First-principles data

With GFN1-xTB (tight binding), we obtain for 2H-WS2 [P63/mmc] (+1.5% biaxial strain in the (0001) plane) (remark: doubtful: it relaxed to a cell whose proportions differ from the given one's by over 8%) a V/N of 17.5 Å³/atom. Experiment gives unstrained WS2 (P63/mmc) a volume of 17.68 Å³/atom (diffraction). With MACE-MPA-0 (machine-learned potential), we obtain for Mg₂Y₆Ga₃Si [I4mm] (-2.4% (001) biaxial strain) a V/N of 24.1 Å³/atom.